Simulation summary

SrPdGa<sub>3</sub> in Cmcm was studied in r2SCAN, where its EPC constant λ equals 0.32, its share of the total EPC constant due to the three lowest-frequency phonon branches equals 19 %, its superconducting critical temperature T<sub>c</sub> equals 0.00 K, its T<sub>c</sub>^aniso equals 0.00 K, its renormalized Sommerfeld coefficient γ<sub>0</sub>(1 + λ<sub>ep</sub>) equals 4.3 mJ/(K² mol of formula units) and its D(E<sub>F</sub>) including both spins equals 0.27 per eV per atom. olivine MgMnSiO<sub>4</sub> (calculated at 300 K) was studied in r2SCAN+U, where its ω at 50% κ<sub>ph</sub> accumulation (100 nm grains) equals 102 cm-1 and its ω at 90% κ<sub>ph</sub> accumulation (100 nm grains) equals 276 cm-1. α-PbO was studied in HSE06+SOC, where its intrinsic Seebeck coefficient at 900 K equals -628 uV/K. Within HSE06, orthorhombic GdAlO<sub>3</sub> is found to have an optical dielectric constant of 3.92, a refractive index (RI) of 1.98, a double refraction of 0.028, a below-gap reflectance of 0.108 and an electronic polarizability of 6.10 Å³ per formula unit. Within r2SCAN, BaCeN2 in P63/mmc is found to have a wavenumber of the most intense infrared band of 186 cm-1, an intensity of the strongest IR band of 5118 km/mol, a total infrared intensity of 7651 km/mol and a highest LO frequency of the IR-active modes of 469 cm-1. Within r2SCAN+SOC, holes in AlGeTe3 in P-31m (remark: The undoped crystal's own electrons and holes change the coefficient by 10 μV/K or more up to 10¹⁸ per cm³ at 900 K, and the second set's often at heavier doping and lower temperature too. Those values hang on the gap, and on giving electrons and holes the same relaxation time. r2SCAN usually makes a gap too narrow. HSE06 gives these bands a gap of 1.39 eV) is found to have a maximum PF/τ at 300 K of 19 ×10¹⁰ W/(m K² s), a maximum PF/τ at 600 K of 43 ×10¹⁰ W/(m K² s) and a maximum PF/τ at 900 K of 62 ×10¹⁰ W/(m K² s). Within r2SCAN+SOC, Ag<sub>3</sub>CrO<sub>4</sub>Cl in P4/nmm (remark: The undoped crystal's own electrons and holes change the coefficient by 10 μV/K or more up to 10¹⁸ per cm³ at 900 K, and the second set's often at heavier doping and lower temperature too. Those values hang on the gap, and on giving electrons and holes the same relaxation time. r2SCAN usually makes a gap too narrow. HSE06 gives these bands a gap of 2.25 eV) is found to have an undoped electrical conductivity over relaxation time along the a axis at 900 K of 0.0022 ×10¹⁸ per Ω m s and a ratio of c-axis electrical conductivity to relaxation time at 900 K without doping of 0.0097 ×10¹⁸ per Ω m s. Within r2SCAN, BaCrSe<sub>2</sub>F in P2<sub>1</sub>/m (remark: without LO-TO splitting) is found to have a highest-frequency Γ mode without LO–TO splitting of 427 cm-1. MoSi2-type TaNi<sub>2</sub> was studied in PBEsol+SOC, where its resistivity temperature coefficient α at 300 K equals 0.36 % per K, its ρ(77 K) equals 2.9 μΩ cm, its ρ<sub>wire</sub> (8 nm, 300 K, best of three axes) equals 30 μΩ cm, its current-weighted MFP at 300 K equals 8.5 nm, its Drude lifetime τ<sub>D</sub> at T = 300 K equals 15 fs and its electronic thermal conductivity κ<sub>e</sub> at 300 K estimated using the Wiedemann-Franz law equals 40 W m-1 K-1. Electrons in Na<sub>2</sub>PtH<sub>4</sub> in I4/mmm was studied in r2SCAN+SOC, where its Seebeck coefficient (1e+18 cm⁻³ doping, 600 K) equals -513 uV/K, its Seebeck coefficient (1e+19 cm⁻³ doping, 600 K) equals -317 uV/K and its Seebeck coefficient (1e+20 cm⁻³ doping, 600 K) equals -138 uV/K. Within r2SCAN+SOC, holes in rock-salt ScN in Fm-3m (remark: The undoped crystal's own electrons and holes change the coefficient by 10 μV/K or more up to 10¹⁹ per cm³ at 600 K and up to 10²⁰ at 900 K, and the second set's often at heavier doping and lower temperature too. Those values, of which some even have their sign reversed, hang on the gap, and on giving electrons and holes the same relaxation time. r2SCAN usually makes a gap too narrow. HSE06 gives these bands a gap of 0.91 eV) is found to have a Seebeck coefficient (1e+18 cm⁻³ doping, 600 K) of -35 uV/K, a Seebeck coefficient (1e+19 cm⁻³ doping, 600 K) of 300 uV/K, a Seebeck coefficient (1e+20 cm⁻³ doping, 600 K) of 199 uV/K and a Seebeck coefficient (1e+21 cm⁻³ doping, 600 K) of 65 uV/K. Within r2SCAN, MgRuO<sub>4</sub> in P2/c (calculated at 300 K) is found to have a phonon thermal conductivity (κ<sub>ph</sub>) of 8.4 W m-1 K-1, an isotopically pure κ<sub>ph</sub> of 8.5 W m-1 K-1, a lattice thermal conductivity of a polycrystal with 100 nm grains of 6.2 W m-1 K-1, a lattice thermal diffusivity of 2.9 mm²/s, a ρc_v of 2.86 MJ/(m³ K) and an anharmonic linewidth/frequency (heat-capacity-weighted, %) of 1.9. Within r2SCAN+rVV10, CdAlSbTe in R3m (at 300 K) is found to have a frequency at which the normalised accumulated lattice thermal conductivity reaches 50% of 42 cm-1 and a frequency at which the normalised accumulated lattice thermal conductivity reaches 90% of 85 cm-1. Within r2SCAN, NbO(AsO<sub>4</sub>) in P4/n is found to have a one-dimensional r.m.s. amplitude of vibration of niobium atoms at 0 K of 0.032 Å, a one-dimensional r.m.s. amplitude of vibration of arsenic atoms at 0 K of 0.034 Å and a one-dimensional r.m.s. amplitude of vibration of oxygen atoms at 0 K of 0.059 Å. Within r2SCAN+U, Ca<sub>3</sub>Ni<sub>3</sub>PdO<sub>8</sub> in R-3m is found to have a Ca-projected ⟨ω<sub>ph</sub>⟩ of 251 cm-1, a Ni-projected ⟨ω<sub>ph</sub>⟩ of 206 cm-1, a Pd-projected ⟨ω<sub>ph</sub>⟩ of 262 cm-1 and an O-projected ⟨ω<sub>ph</sub>⟩ of 426 cm-1. barium tetragermanate-type BaSi<sub>4</sub>O<sub>9</sub> in P321 was studied in r2SCAN, where its thermal expansion coefficient along the a axis at 300 K equals 5.0 ×10⁻⁶ K⁻¹, its thermal expansion coefficient along the b axis at 300 K equals 5.0 ×10⁻⁶ K⁻¹ and its lattice thermal expansion coefficient (1/c)(dc/dT) at 300 K equals 4.1 ×10⁻⁶ K⁻¹. Within r2SCAN, BaMo<sub>2</sub>O<sub>5</sub>(SeO<sub>3</sub>)<sub>2</sub> in Cmc2<sub>1</sub> (remark: signs depend on the cell's orientation) is found to have a r33 (electronic contribution) of 3.29 pm/V, a r51 (electronic contribution) of 0.17 pm/V, a r23 (electronic contribution) of -0.28 pm/V, a r42 (electronic contribution) of -0.27 pm/V and a r13 (electronic contribution) of 0.15 pm/V. Electrons in Rb<sub>2</sub>LiAsO<sub>4</sub> in Cmc2<sub>1</sub> was studied in HSE06+SOC, where its Seebeck coefficient (1e+18 cm⁻³ doping, 300 K) equals -391 uV/K, its Seebeck coefficient (1e+19 cm⁻³ doping, 300 K) equals -202 uV/K and its Seebeck coefficient (1e+20 cm⁻³ doping, 300 K) equals -62 uV/K. Within r2SCAN+U, Sr3Fe3NbSi2O14 in P321 is found to have a u<sub>rms</sub>,∥c(Sr, 298 K) of 0.091 Å, a 298 K rms displacement ⟨u_⊥c²⟩^(1/2) of strontium atoms of 0.098 Å, a u<sub>rms</sub>,∥c(Fe, 298 K) of 0.083 Å, a 298 K rms displacement ⟨u_⊥c²⟩^(1/2) of iron atoms of 0.089 Å, a u<sub>rms</sub>,∥c(Nb, 298 K) of 0.071 Å and a 298 K rms displacement ⟨u_⊥c²⟩^(1/2) of niobium atoms of 0.092 Å. Within r2SCAN, La5Ru2 in C2/c is found to have a SC gap of 0.61 meV, a relative width of the superconducting gap distribution of 19 %, a London penetration depth λ<sub>L</sub> of 140 nm, a ξ of 41 nm, a renormalized Sommerfeld coefficient γ<sub>0</sub>(1 + λ<sub>ep</sub>) of 28 mJ/(K² mol of formula units) and a D(E<sub>F</sub>) including both spins of 0.91 per eV per atom. As measured, NaNH2 (Fddd) has a volume of 11.79 Å³/atom (diffraction). Within r2SCAN, alpha-NaNH<sub>2</sub> in Fddd is found to have a cell volume per atom of 11.2 Å3/atom. Within r2SCAN, Y2MgCu2 in P4/mbm is found to have a NN Cu–Cu separation of 2.62 Å, a shortest Y–Cu bond length of 2.91 Å and a shortest Mg–Cu bond length of 3.04 Å. Electrons in LiInSi<sub>2</sub>O<sub>6</sub> pyroxene was studied in r2SCAN+SOC, where its maximum PF/τ at 300 K equals 2.8 ×10¹⁰ W/(m K² s), its maximum PF/τ at 600 K equals 7.8 ×10¹⁰ W/(m K² s) and its maximum PF/τ at 900 K equals 14 ×10¹⁰ W/(m K² s). Within r2SCAN, Y<sub>2</sub>ZnTiO<sub>6</sub> in R3 (calculated at 600 K) is found to have a percentage ratio of third-order to harmonic forces under classical thermal sampling of 22, a % of heat-carrying phonon scattering from 4ph processes of 14 and a Wigner coherence term as a percentage of total κ<sub>L</sub> of 27.